DFT results

Task: estimate the HSE06 hybrid DFT result for KAcSn2O6 (P4/mmm).
Answer: calculated smallest direct band-gap energy E_g,dir 3.50 eV

Q: What does HSE06 hybrid DFT give for CsI (Cmcm)?
A: The calculated smallest direct band-gap energy E_g,dir is 4.76 eV, the D_calc is 3.98 g/cm³ and the decomposition energy (negative if stable) is 30 meV/atom.
In the lab, CsI (Pm-3m) shows a band gap of 6.2 eV and a density of 4.51 g/cm³ (298 K, unactivated).

Q: What does r2SCAN meta-GGA give for RbB2O3F (P-3)?
A: The calculated smallest direct band-gap energy E_g,dir is 5.79 eV.

Task: estimate the r2SCAN+U result for thortveitite-type Mn2As2O7.
Answer: calculated smallest direct band-gap energy E_g,dir 2.41 eV

Q: What does HSE06 hybrid DFT give for FeRhSb5Se (P1)?
A: The calculated smallest direct band-gap energy E_g,dir is 0.57 eV.

Task: estimate the r2SCAN meta-GGA result for Ba2CO4 (Pnma).
Answer: calculated smallest direct band-gap energy E_g,dir 5.00 eV

Q: What does HSE06 hybrid DFT give for KNaSeS (P63mc)?
A: The calculated smallest direct band-gap energy E_g,dir is 1.86 eV.

Q: What does r2SCAN meta-GGA give for SrBC2Br (P21)?
A: The calculated smallest direct band-gap energy E_g,dir is 0.63 eV.